Computed values

| formula | space group | system | theory | remark | result | expt. |
|---|---|---|---|---|---|---|
| CrNi₂AuN | P4/mmm | - | PET-OMat-S (machine-learned potential) | not the ground state | elastic stiffness constant C44 67.49 GPa; ν_VRH 0.309; polycrystalline longitudinal sound velocity 4.978 km/s; transverse acoustic velocity vT in polycrystalline form 2.617 km/s; elastic-constant Debye temperature TD 384.3 K | - |
| chalcopyrite ZnSnAs2 | I-42d | +1.5% biaxial strain in the (001) plane | HSE | - | relative change in the (001) interplanar spacing -1.423 % | - |
| scandium sesquitelluride (Sc₂Te₃) | Fddd | P = 1 GPa | PET-OMAD-S (machine-learned potential) | - | volume per atom 28 Å3/atom | Sc2Te3 (Fddd) at ambient pressure: volume 29.41 Å³/atom (298 K, diffraction) |
| TaNi7 | C2/m | - | r²SCAN | - | reflectance at 589 nm 61.66 %; refractive index at 589 nm 3.185; Im(ñ) at 589 nm 3.964; refractive index at 193 nm 1.076; Im(ñ) at 193 nm 2.111 | - |
| V₂Mn₃Au | P6₃/mmc | - | GGA-PBEsol | - | elastic stiffness constant C33 386.9 GPa; elastic stiffness constant C44 78.20 GPa; ν_VRH 0.330; polycrystalline longitudinal sound velocity 6.036 km/s; transverse acoustic velocity vT in polycrystalline form 3.042 km/s; elastic-constant Debye temperature TD 436.8 K | - |
| Sb6S2Te7 | C2/m | - | rev-vdW-DF2 | - | ΔHf -0.2 eV atom⁻¹ | - |
| Ta9Ir | C2/m | +1% uniaxial strain along [010] | LDA | - | DOS within ~0.2 eV of EF 0.923 states/eV per atom | - |
| Zr₂PtCo₃Si₄ | P4̄m2 | - | PET-OMat-S (machine-learned potential) | without LO-TO splitting | highest-frequency Γ mode without LO–TO splitting 481 cm-1 | - |
| Au₃Ge | Pm3̄m | - | PET-OMat-S (machine-learned potential) | - | volume per atom 18 Å3/atom | - |
| GaBSb2 | P-4m2 | - | r²SCAN | - | volume per atom 23 Å3/atom | - |
| Ti₂P₂O₉ | P2₁/c | +0.8% uniaxial strain parallel to [010] | GGA-PBEsol | - | volume per atom 16 Å3/atom | unstrained Ti2P2O9 (P-1): volume 14.88 Å³/atom (diffraction) |
| NpO2F2 | R-3m | +3% uniaxial strain along [11-20], other dimensions held | BEEF-vdW | - | total magnetic moment per atom 0.2 μ_B/atom | - |
| KSbTe2 | R3m | on the lattice of RbSbTe2 | PET-OMat-S (machine-learned potential) | - | polycrystalline shear modulus in the Voigt-Reuss-Hill approximation 10.81 GPa; VRH-averaged elastic modulus E 27.48 GPa; elastic stiffness constant C11 37.98 GPa; elastic stiffness constant C12 12.58 GPa; elastic stiffness constant C13 11.38 GPa; elastic stiffness constant C33 33.98 GPa | - |
| Mg₃Cd₂ZnS₆ | P3m1 | - | r²SCAN | - | elastic-constant Debye temperature TD 291.4 K | - |
| TaNbVN₃ | P3m1 | +0.5% (0001) biaxial strain | WC | - | DOS within ~0.2 eV of EF 0.138 states/eV per atom; E_strained − E_unstrained 1.080 meV/atom; mean in-plane normal stress in the tension-positive convention 3.733 GPa | - |
| BiAlO₃ | R3m | - | GGA-PBEsol | - | average electron effective mass 0.30 m_e | - |
| Pt₃Cu₂Zn₃ | Immm | - | SevenNet-l3i5 (machine-learned potential) | - | volume per atom 14 Å3/atom | - |
| Fe4AuGeC2 | P-6m2 | - | GGA-PBEsol | - | frequency of the lowest Γ-point optical mode (negative values denote imaginary frequencies) 59.50 cm-1 | - |
| KYIn₂Cl₆ | R3 | R3 chemical order, 70% hetero-pairs | GGA-PBEsol | doubtful: it relaxed to a cell whose proportions differ from the given one's by over 8% | volume per atom 32 Å3/atom | - |
| NbV₂As | Cmcm | - | MS1 | - | DOS within ~0.2 eV of EF 0.576 states/eV per atom | - |
| AlWN₃ | Pmc2₁ | - | GGA-PBEsol | - | volume per atom 12 Å3/atom | - |
| MgZn₅O₆ | C222 | +1.6% (010) biaxial strain | r²SCAN | - | hole effective mass (harmonic mean over directions) 0.667 m_e; E_strained − E_unstrained 1.840 meV/atom; mean in-plane normal stress in the tension-positive convention 1.573 GPa | - |
| CuAlO2 | Pna21 | - | LAK | doubtful: it includes the strain energy of another functional's geometry | ΔHf -2.2 eV atom⁻¹ | - |
| CsNaBi₂Ti₄O₁₂ | Amm2 | -0.5% (001) biaxial strain | GGA-PBEsol | - | E_strained − E_unstrained 0.382 meV/atom; mean in-plane normal stress in the tension-positive convention -0.820 GPa | - |